Calculated properties

## WSn₂ intermetallic (P6₂22, No. 180)
DFT (PBE) results
volume: 19.9 Å³ per atom

## calcium magnesium fluoride (CaMgF₄) (P4/mmm, No. 123)
DFT (r2SCAN) results
volume: 11.7 Å³ per atom

## matlockite-type bismuth oxide iodide
PBE+D3(BJ) results
volume: 24.3 Å³ per atom
experimental value: volume = 24.16 Å³/atom (diffraction)

## zirconium dioxide (P4₂/nmc, No. 137)
DFT (r2SCAN) results
volume: 11.3 Å³ per atom
experimental value: volume = 11.16 Å³/atom (diffraction)

## gallium aluminum phosphide (Ga₃Al₂P₅) (Cm, No. 8), ε_[100] = -1%, uniaxial
SevenNet-0 (machine-learned potential) results
volume: 20.8 Å³ per atom

## Pb2BiSbS6 (C2/m)
DFT (PBE) results
volume: 26.6 Å³ per atom

## indium gallium aluminum oxide (InGa₂AlO₆) (R3, No. 146)
DFT (PBE) results
volume: 10.5 Å³ per atom

## Zn₂STe (P3m1, No. 156), (112̄0)-plane biaxial strain: -2.25%
DFT (LDA) results
volume: 22.3 Å³ per atom

## titanium ruthenium cobalt silicide (TiRuCo₂Si₈) (P2/m, No. 10), under 4 GPa
PET-OMat-S (machine-learned potential) results
volume: 13.9 Å³ per atom

## iron cobalt silicide (FeCoSi) (P3̄m1, No. 164), (0001)-plane biaxial strain: +1.2%
PET-OMat-S (machine-learned potential) results
volume: 11.1 Å³ per atom

## indium gallium nitride (InGa₅N₆) (Cm, No. 8), (001)-plane biaxial strain: +2%
GFN1-xTB (tight binding) results
volume: 13.9 Å³ per atom

## kalsilite (KAlSiO₄) (P6₃, No. 173), (0001)-plane biaxial strain: +2%
DFT (PBEsol) results
volume: 15.0 Å³ per atom
experimental value: unstrained KAlSiO4 (P63): volume = 14.32 Å³/atom (diffraction)

## aluminum gallium oxide (AlGaO₃) (R32, No. 155)
DFT (PBEsol) results
volume: 9.1 Å³ per atom

## manganese niobium oxide (MnNbO₄) (Cmmm, No. 65)
MACE-MPA-0 (machine-learned potential) results
remark: not the ground state
volume: 11.9 Å³ per atom

## Li₂NiIn intermetallic (F4̄3m, No. 216), (111)-plane biaxial strain: +2.4%
DFT (LDA) results
volume: 14.3 Å³ per atom

## marcasite-type ruthenium diarsenide (Pnnm, No. 58), under 8 GPa
DFT (PBEsol) results
volume: 15.9 Å³ per atom
experimental value: RuAs2 (Pnnm) at ambient pressure: volume = 16.61 Å³/atom (diffraction)